{"formula": "Al10MoNb", "sg": "P312", "xc": "PBE", "a [Å]": 4.953, "unit-cell edge length c [Å]": 8.980}
{"formula": "orthorhombic platinum silicide", "case": "Ni atom occupying a Pt lattice site (Ni_Pt), on 1 of 16 sublattice sites", "xc": "PBE", "a [Å]": 5.623, "unit-cell edge length b [Å]": 3.617, "unit-cell edge length c [Å]": 5.976, "average distance from the dopant site to its 10 nearest neighbors [Å]": 2.619, "relative change in volume per atom [%]": -1.215}
{"formula": "B2 CuY", "xc": "PBE", "a [Å]": 3.481, "crystal density [g/cm^3]": 6.002, "average nearest-neighbour interatomic distance [Å]": 3.015, "average distance d_avg from Cu to the 8 nearest atoms [Å]": 3.015, "lab value": "a = 3.476 Å (CsCl type, 298 K)"}
{"formula": "GaInSc2N4", "sg": "P2/m", "xc": "PBE", "a [Å]": 5.442, "unit-cell edge length b [Å]": 3.224, "unit-cell edge length c [Å]": 5.574}
{"formula": "HgZnCl4", "case": "sheet", "xc": "PBE", "a [Å]": 3.810, "geometric thickness (center to center of the outermost atoms) [Å]": 2.880, "average distance d_avg from Hg to the 6 nearest atoms [Å]": 2.702}
{"formula": "HgMgS2", "sg": "P4/mmm", "xc": "PBEsol", "a [Å]": 3.785, "unit-cell edge length c [Å]": 5.356, "crystal density [g/cm^3]": 6.254, "average nearest-neighbour interatomic distance [Å]": 2.677, "minimum atomic pair distance r_min [Å]": 2.677}
{"formula": "SnTiS4", "sg": "P-3m1", "case": "Cl atom occupying a S lattice site (Cl_S) (next to 3 Ti), on 1 of 16 sublattice sites", "xc": "PBE+D3(BJ)", "a [Å]": 3.533, "unit-cell edge length c [Å]": 11.40, "average distance from the dopant site to its 3 nearest neighbors [Å]": 2.579, "relative change in volume per atom [%]": 0.521}
{"formula": "CeCo2Si2", "sg": "I4/mmm", "case": "La substituting for Ce, 1 in 5", "xc": "PBEsol", "a [Å]": 3.894, "unit-cell edge length c [Å]": 9.786, "average distance from the dopant site to its 16 nearest neighbors [Å]": 3.094, "relative change in volume per atom [%]": 1.259}
{"formula": "Ca3Hf3Al2C2", "sg": "P-4m2", "xc": "PBE", "a [Å]": 4.657, "unit-cell edge length c [Å]": 9.471}
{"formula": "MoRuAl4", "sg": "Cmmm", "case": "Zn substituting for Al (next to 9 Al, 2 Mo and 3 Ru), 1 in 24", "xc": "PBE", "a [Å]": 4.546, "unit-cell edge length b [Å]": 8.548, "unit-cell edge length c [Å]": 4.551, "average distance from the dopant site to its 14 nearest neighbors [Å]": 2.873, "relative change in volume per atom [%]": -0.065}
{"formula": "Ge5C", "sg": "P-1", "xc": "PBE", "a [Å]": 3.792, "unit-cell edge length b [Å]": 6.629, "unit-cell edge length c [Å]": 10.14}
{"formula": "hcp nickel", "sg": "P6_3/mmc", "case": "substitutional Pt dopant (Pt_Ni), 2.78% Pt-doped", "xc": "PBEsol", "a [Å]": 2.459, "unit-cell edge length c [Å]": 4.035, "average distance from the dopant site to its 12 nearest neighbors [Å]": 2.505, "relative change in volume per atom [%]": 1.577}
{"formula": "SnGe2SeTe2", "sg": "Cm", "case": "In substituting for Ge (site 1 of 2), 1 in 8", "xc": "r2SCAN", "a [Å]": 7.346, "unit-cell edge length b [Å]": 4.191, "unit-cell edge length c [Å]": 10.99, "average distance from the dopant site to its 6 nearest neighbors [Å]": 3.103, "relative change in volume per atom [%]": -0.613}
{"formula": "C14 HfAl2", "sg": "P63/mmc", "xc": "r2SCAN", "a [Å]": 5.222, "unit-cell edge length c [Å]": 8.652, "lab value": "a = 5.25, c = 8.68 Å"}
{"formula": "zinc-blende indium antimonide", "sg": "F-43m", "case": "Se atom occupying a Sb lattice site (Se_Sb), on 1 of 16 sublattice sites", "xc": "PBE", "a [Å]": 6.636, "average distance from the dopant site to its 4 nearest neighbors [Å]": 2.847, "relative change in volume per atom [%]": -0.180}
{"formula": "SnSi7", "sg": "R3", "case": "Al atom occupying a Sn lattice site (Al_Sn), 25% Al-doped", "xc": "PBE", "a [Å]": 9.705, "unit-cell edge length c [Å]": 5.785, "average distance from the dopant site to its 4 nearest neighbors [Å]": 2.496, "relative change in volume per atom [%]": -1.072}
{"formula": "GeSi2O6", "sg": "C2", "case": "Ga atom occupying a Si lattice site (Ga_Si), on 1 of 8 sublattice sites", "xc": "PBE", "a [Å]": 8.867, "unit-cell edge length b [Å]": 5.051, "unit-cell edge length c [Å]": 5.592, "average distance from the dopant site to its 4 nearest neighbors [Å]": 1.836, "relative change in volume per atom [%]": 2.085}
{"formula": "rutile iridium oxide", "xc": "PBE", "a [Å]": 4.529, "unit-cell edge length c [Å]": 3.180, "crystal density [g/cm^3]": 11.42, "average nearest-neighbour interatomic distance [Å]": 1.976, "minimum atomic pair distance r_min [Å]": 1.976, "lab value": "a = 4.49, c = 3.14 Å (rutile), density = 11.7 g/cm³ (tetragonal, 298 K)"}
{"formula": "Zr2TiN3", "sg": "P2/m", "case": "Hf substituting for Zr (site 3 of 3), 1 in 8", "xc": "PBE", "a [Å]": 5.506, "unit-cell edge length b [Å]": 3.183, "unit-cell edge length c [Å]": 7.774, "average distance from the dopant site to its 6 nearest neighbors [Å]": 2.264, "relative change in volume per atom [%]": -0.230}
{"formula": "Ag2KPS4", "sg": "I-42m", "case": "Mg atom occupying an Ag lattice site (Mg_Ag), 12.5% Mg-doped", "xc": "PBEsol", "a [Å]": 6.532, "unit-cell edge length c [Å]": 8.172, "average distance from the dopant site to its 4 nearest neighbors [Å]": 2.481, "relative change in volume per atom [%]": -0.416}
{"formula": "C49 titanium disilicide", "xc": "PBE", "a [Å]": 3.546, "unit-cell edge length b [Å]": 13.56, "unit-cell edge length c [Å]": 3.578, "lab value": "TiSi2 (Cmcm): a = 3.55, b = 13.49, c = 3.55 Å (film, X-ray diffraction, on the paper's own axes)"}
{"formula": "Si3C2Ge", "sg": "Imm2", "case": "P substituting for C, 10% P", "xc": "r2SCAN", "a [Å]": 3.366, "unit-cell edge length b [Å]": 10.20, "unit-cell edge length c [Å]": 4.800, "average distance from the dopant site to its 4 nearest neighbors [Å]": 2.252, "relative change in volume per atom [%]": 4.630}
{"formula": "Rb3Cs3Cl3IBr2", "sg": "Cmm2", "case": "Se atom occupying a Br lattice site (Se_Br), on 1 of 6 sublattice sites", "xc": "PBEsol", "a [Å]": 5.794, "unit-cell edge length b [Å]": 17.40, "unit-cell edge length c [Å]": 8.334, "average distance from the dopant site to its 14 nearest neighbors [Å]": 3.844, "relative change in volume per atom [%]": -0.141}
{"formula": "NbTiO4", "sg": "I-4m2", "case": "Zr atom occupying a Ti lattice site (Zr_Ti), on 1 of 5 sublattice sites", "xc": "PBEsol", "a [Å]": 3.917, "unit-cell edge length c [Å]": 9.730, "average distance from the dopant site to its 6 nearest neighbors [Å]": 2.083, "relative change in volume per atom [%]": 2.558}
{"formula": "PdNiSi4", "sg": "R-3m", "xc": "PBEsol", "a [Å]": 3.938, "unit-cell edge length c [Å]": 19.42}
{"formula": "In2SeS", "sg": "R3m", "xc": "PBE+D3(BJ)", "a [Å]": 3.949, "unit-cell edge length c [Å]": 24.43, "crystal density [g/cm^3]": 5.144, "average nearest-neighbour interatomic distance [Å]": 2.592, "average interlayer distance d [Å]": 8.145}
{"formula": "GeSi5", "sg": "Pm", "xc": "PBEsol", "a [Å]": 6.695, "unit-cell edge length b [Å]": 3.870, "unit-cell edge length c [Å]": 9.470, "crystal density [g/cm^3]": 2.884, "average nearest-neighbour interatomic distance [Å]": 2.359, "conventional unit-cell parameter β [degrees]": 90.03}
{"formula": "NbSi2C3", "sg": "R3", "case": "P substituting for C (site 2 of 4), 1 in 12", "xc": "PBE", "a [Å]": 5.559, "unit-cell edge length c [Å]": 16.37, "average distance from the dopant site to its 4 nearest neighbors [Å]": 2.317, "relative change in volume per atom [%]": 4.146}
{"formula": "GeSb2Te4", "case": "sheet", "xc": "PBE", "a [Å]": 4.299, "average nearest-neighbour interatomic distance [Å]": 3.011, "geometric thickness (center to center of the outermost atoms) [Å]": 10.88, "average distance d_avg from Ge to the 6 nearest atoms [Å]": 3.014}
{"formula": "GeSiO4", "sg": "P-42_1m", "case": "Ga atom occupying a Ge lattice site (Ga_Ge), on 1 of 4 sublattice sites", "xc": "PBEsol", "a [Å]": 4.317, "unit-cell edge length c [Å]": 5.608, "average distance from the dopant site to its 6 nearest neighbors [Å]": 1.938, "relative change in volume per atom [%]": 1.036}
{"formula": "trigonal selenium", "case": "with +3% equibiaxial strain applied parallel to (0001)", "xc": "rVV10", "a [Å]": 4.355, "unit-cell edge length c [Å]": 5.105, "lab value": "unstrained Se (hexagonal, P3121): a = 4.35, c = 4.95 Å (X-ray diffraction)"}
{"formula": "In2AlP3", "sg": "P3m1", "xc": "r2SCAN", "a [Å]": 4.071, "unit-cell edge length c [Å]": 9.986}